Simulation summary

[r2SCAN+D3(BJ)] tellurium disulfide (R-3m), -2% isotropic strain within the (0001) plane: computed energy gap = 0.67 eV
[SevenNet-l3i5 (machine-learned potential)] Mg2SiO4 (Fd-3m), +3% biaxial strain in the (110) plane: E_strain = 18.57 meV/atom, average in-plane stress (tensile positive) = 9.934 GPa
[vdW-DF3-opt2] InGa₃As₄ (Pmm2), -0.5% isotropic strain within the (010) plane: E_strain = 0.505 meV/atom, average in-plane stress (tensile positive) = -0.658 GPa
[DFT (LDA)] LaMnSbO₆ (P312), -3% isotropic strain within the (10-10) plane: net magnetization = 0.33 μ_B/atom
[PET-OMat-S (machine-learned potential)] GeSi₆C (R3m), ε_[1-100] = +2.4%, uniaxial: lowest ω_opt(Γ) (< 0 if imaginary) = 85.57 1/cm
[rev-vdW-DF2] Sr₂AgAuNi₂Si₄ (C222): DOS within ~0.2 eV of E_F = 0.555 states/eV per atom
[DFT-PBEsol] Hf₂Sb (I4/mmm): ab-plane electron-phonon resistivity at 300 K = 47.88 μΩ-cm, c-axis electron-phonon resistivity at 300 K = 24.52 μΩ-cm, EPC constant λ = 0.449, average distance an electron travels between collisions at 300 K = 3.951 nm
[rVV10] gallium(II) sulfide (R-3m) (remark: without LO-TO splitting): ω_max(Γ) = 343 1/cm [measured: GaS (3R rhombohedral R-3m): highest zone-centre phonon = 362 cm⁻¹ (film, Raman)]
[HISS+SOC] CuHg₂GaSe₄ (I-4): atomic volume = 24.9 Å³/atom
[PBEsol+D3(BJ)] CdZn₄S₃Se₂ (R3m): atomic volume = 20.9 Å³/atom
[r2SCAN0] Cs3ReO4 (I-42m): computed energy gap = 4.18 eV
[DFT (r2SCAN)] Hf₂CrRh (P4/mmm): DOS within ~0.2 eV of E_F = 0.540 states/eV per atom, average Fermi velocity = 3.811 10⁵ m/s, DOS spin polarization near E_F = -49.54 %, maximum spin magnetic moment on a single atom = 1.756 μ_B